With r²SCAN, we obtain for BaSrGa₂Se₅ in Pca2₁, no. 29 a volume of 30 Å^3/atom.
Calculations on dimolybdenum pentasulfide in P1, no. 1 with r2SCAN+rVV10 yield a volume of 20 Å^3/atom.
With LDA+U, we obtain for Mg₁₁Ni₂Mn₇Ge₁₀O₄₀ in R-3m, no. 166 a spin-spiral twist rate from the generalised Bloch theorem of 387 ° per nm.
With BEEF-vdW, we obtain for Sc₃NbFe₄Co₂Be₂ in Cm, no. 8 a D_calc of 6.07 g/cm3 and a DOS at E_F of 0.51 per eV per atom.
Calculations on LiAlMo₄O₈ in Pmc2₁, no. 26 with r2SCAN+U yield a maximum local magnetic moment of 1.74 μ_B, a saturation magnetization of 0.00 T and an energy change from FM to the most stable non-FM ordering of -84 meV per magnetic atom.
With r²SCAN, we obtain for aluminium orthoborate in Pna2₁, no. 33 a calculated electronic band gap of 7.5 eV.
With HSE, we obtain for B₃C₂N₃ in R-3c, no. 167 a calculated electronic band gap of 2.6 eV.
With r2SCAN+U, we obtain for Mn₂AlO₂F₃ in Pca2₁, no. 29 a D_calc of 4.07 g/cm3 and an E_compound − E_competing phases of 43 meV per atom.
Calculations on TaOsAs in F-43m, no. 216 with r²SCAN yield a heat of formation of -0.4 eV atom⁻¹.
With r2SCAN+rVV10, we obtain for Bi₂GeSe₅ in P2₁/c, no. 14 a calculated smallest valence-to-conduction band separation at the same k-point of 0.94 eV.
Calculations on SrTa₂H₆ in Fd-3m, no. 227 with r²SCAN yield a G-modulus of 65 GPa and an E of 163 GPa.
In the lab, LiCu2BP2O8(OH)2 (C2/c) shows a volume of 9.64 Å³/atom (296 K, diffraction). Calculations on LiCu₂BP₂O₈(OH)₂ in C2/c, no. 15 with r²SCAN yield a volume of 10 Å^3/atom.
Measurements on SeO2 (selenolite, tetragonal, P42/mbc) find a density of 4.161 g/cm³ (299 K, X-ray diffraction). Calculations on β-SeO2 in Pmc21 with r2SCAN+rVV10 yield a D_calc of 4.41 g/cm3, an E_compound − E_competing phases of -194 meV per atom and a cohesive energy of the solid of 3.55 eV atom⁻¹.
Calculations on LaRhB in Cmmm with r²SCAN yield a volume of 18 Å^3/atom.
With r²SCAN, we obtain for Zr₃O in R-3m, no. 166 an incompressibility of 138 GPa.
With r2SCAN+rVV10, we obtain for Ru₂SO₆ in P1, no. 1 a maximum local magnetic moment of 0.77 μ_B, a saturation magnetization of 0.03 T and an absolute value of the spin polarization at E_F of 22 %.
Calculations on RhZrTe₄ in P-3m1, no. 164 with r2SCAN+rVV10 yield a heat of formation of -0.7 eV atom⁻¹.
Calculations on Ba₅Mn₃Os₂O₁₅ in R-3m, no. 166 with r2SCAN+U yield a volume of 14 Å^3/atom.
With HSE, we obtain for CuNi2O4 in C2/c a mean altermagnetic spin-splitting energy calculated with the HSE06 hybrid functional of 0.115 eV.
Calculations on CsMg(BF4)3 in R-3 with r²SCAN yield a volume of 14 Å^3/atom.
Calculations on Sr2RhCu2 in Immm with r²SCAN yield a magnetization M of 0.0 μB per atom.
Calculations on Rb₄PtC₂I₂ in C2/m, no. 12 with r2SCAN+rVV10 yield a magnetization M of 0.0 μB per atom.
With r2SCAN+rVV10, we obtain for Sn3GeTe4 in Pm a D_calc of 6.34 g/cm3, an E_compound − E_competing phases of 18 meV per atom and a cohesive energy of the solid of 3.27 eV atom⁻¹.
Calculations on Fe3CoAl4 in P4/mmm with r²SCAN yield a G-modulus of 99 GPa and an E of 242 GPa.
Calculations on cubic perovskite lead titanium oxide with r²SCAN yield a magnetization M of 0.0 μB per atom.
With r²SCAN, we obtain for MgIn₂SiN₄ in Pmn2₁, no. 31 a D_calc of 5.42 g/cm3, an E_compound − E_competing phases of 29 meV per atom and a cohesive energy of the solid of 4.50 eV atom⁻¹.
Calculations on Ga₂ZrO₅ in P2₁/c, no. 14 with r²SCAN yield a D_calc of 6.16 g/cm3, an E_compound − E_competing phases of 39 meV per atom and a cohesive energy of the solid of 5.87 eV atom⁻¹.
With r2SCAN+rVV10, we obtain for BiSbO₂Se in I4mm, no. 107 a magnetization M of 0.0 μB per atom.
With r²SCAN, we obtain for HfZnSi2 in P2/m a magnetization M of 0.0 μB per atom.
With PET-MAD, harmonic, on a structure that the potential relaxed and DFT didn't, we obtain for MgAl3O in P3m1 a minimum optical mode frequency at Γ from a machine-learning force field (MLFF, imaginary modes negative) of 31 1/cm, an ω_max(Γ) (MLIP, no LO-TO splitting) of 875 1/cm, a lowest phonon frequency at cell-doubling wavevectors from a machine-learning potential (negative if imaginary) of 15 1/cm, a wavenumber of the largest imaginary mode from a machine-learned force field (written as negative, 0 if absent) of 0 1/cm, a highest phonon wavenumber calculated with a machine-learning force field of 875 1/cm and an average phonon frequency from a machine-learning interatomic potential of 288 1/cm.
With HSE06+D3, we obtain for α-molybdic oxide in Pnma, no. 62 a bulk modulus K at the HSE06 level of 51 GPa, a G_HSE06 of 45 GPa and an elastic modulus E at the HSE06 level of 103 GPa.
With r2SCAN+rVV10, we obtain for AuNbSbTe4 in P21/c a D_calc of 7.57 g/cm3, an E_compound − E_competing phases of 50 meV per atom, a cohesive energy of the solid of 3.60 eV atom⁻¹ and a DOS at E_F of 0.31 per eV per atom.